[PBEsol] rocksalt lead selenide [Fm-3m]: volume = 28.4 Å³/atom [expt.: volume 28.45 Å³/atom (120 K, diffraction)]
[PBE] LuTaO4 [R-3m] (remark: without LO-TO splitting): highest phonon wavenumber at q = 0 (without LO–TO splitting) = 690 cm⁻¹